SevenNet-0+D3(BJ) (machine-learned potential) gives Ga$_7$InSSe$_7$ [P3m1] (+2% uniaxial deformation along [11$\bar{2}$0]) a mean atomic volume of 25 Å3/atom.

GFN1-xTB (tight binding) gives zinc-blende BP [F-43m] (+3% uniaxial strain along [111]) (remark: without LO-TO splitting) an ω$_{max}$(Γ) of 775 1/cm. In the lab, unstrained BP (zinc blende, F-43m) shows a highest zone-centre phonon of 794 cm⁻¹ (300 K, Raman scattering).

SevenNet-0 (machine-learned potential) predicts that AgAl$_2$Co$_2$Ni [P$\bar{4}$m2] has an E$_f$ of 0.2 eV atom⁻¹.

optB88-vdW gives 2H-Te$_2$W an elastic stiffness constant C$_{33}$ of 40.10 GPa, an elastic stiffness constant C$_{44}$ of 13.43 GPa and a VRH Poisson's ratio of 0.219.